HfPd2 (I4/mmm) | PET-OMAD-S (machine-learned potential) | average volume per atom: 16.5 A^3/atom
ordered Hf₀.₅Zr₀.₅C (P4/mmm, tetragonal) | PBE | average volume per atom: 12.8 A^3/atom
ordered Sc₀.₅In₀.₅N (R3m, rhombohedral), at 5 GPa | r2SCAN+rVV10 | average volume per atom: 14.5 A^3/atom
wurtzite BP (P63mc) | PBEsol | average volume per atom: 11.5 A^3/atom; vs measured: BP (F-43m): volume 11.77 Å³/atom (diffraction)
hexagonal MoP, at 4 GPa | r2SCAN | average volume per atom: 14.2 A^3/atom; vs measured: MoP (P-6m2) at ambient pressure: volume 14.35 Å³/atom (diffraction)
YScN₂ (P3m1, trigonal) | LDA | average volume per atom: 14.8 A^3/atom
KO3Br (R3m), at 1.5 GPa | LDA | average volume per atom: 14.5 A^3/atom; vs measured: KO3Br (R3m) at ambient pressure: volume 16.95 Å³/atom (diffraction)
CdZn₂SSe₂ (I4̄m2, tetragonal) | PBEsol | average volume per atom: 23.1 A^3/atom
B2 NiAl (Pm-3m) | WC | average volume per atom: 11.9 A^3/atom; vs measured: volume 11.96 Å³/atom (diffraction)
zinc-blende InP (F4̄3m, cubic), (111) plane strained biaxially by +2% | GFN1-xTB (tight binding) | average volume per atom: 27.3 A^3/atom; vs measured: unstrained InP (F-43m): volume 25.03 Å³/atom (diffraction)
rock-salt MgS (Fm-3m), -1.5% uniaxial strain along [110] | r2SCAN | average volume per atom: 17.4 A^3/atom; vs measured: unstrained MgS (Fm-3m): volume 17.61 Å³/atom (diffraction)
calcite LuBO3 (R-3c) | vdW-DF-cx | average volume per atom: 11.3 A^3/atom; vs measured: volume 11.31 Å³/atom (diffraction)
B2 MgTl (Pm-3m) | PBEsol | average volume per atom: 23.7 A^3/atom; vs measured: volume 23.88 Å³/atom (diffraction)
TiRuAl₂ (F4̄3m, cubic) | SevenNet-0 (machine-learned potential) | average volume per atom: 14.7 A^3/atom
sphalerite (ZnS), at 2.5 GPa | PET-OMat-S (machine-learned potential) | average volume per atom: 19.5 A^3/atom; vs measured: ZnS (F-43m) at ambient pressure: volume 19.09 Å³/atom (diffraction)
ordered Hf₀.₂₅Zr₀.₇₅C (Pm3̄m, cubic) | PET-OMAD-S (machine-learned potential) | average volume per atom: 12.6 A^3/atom
YAl2 (Fd-3m) | PBEsol | average volume per atom: 19.8 A^3/atom
RhCuAl2 (Fm-3m) | PET-OMAD-S (machine-learned potential) | average volume per atom: 13.0 A^3/atom
rock-salt SrS, at 8 GPa | PBE | average volume per atom: 24.6 A^3/atom; vs measured: SrS (Fm-3m) at ambient pressure: volume 27.27 Å³/atom (diffraction)
body-centered cubic K, +1% uniaxial strain parallel to [110] | LDA | average volume per atom: 58.7 A^3/atom; vs measured: unstrained K (Im-3m): volume 71.77 Å³/atom (66 K, diffraction)
LaI3 (P63/m) | PBEsol | average volume per atom: 38.0 A^3/atom
ordered Sn₀.₅Ge₀.₅ (F4̄3m, cubic) | PBE | average volume per atom: 29.9 A^3/atom
W₂PtAl₅ (P4/mmm, tetragonal) | PET-MAD-S 1.6 (machine-learned potential) | average volume per atom: 15.1 A^3/atom
YAlGe (I4₁md, tetragonal) | PBEsol | average volume per atom: 20.4 A^3/atom; vs measured: YAlGe (Cmcm): volume 20.31 Å³/atom (diffraction)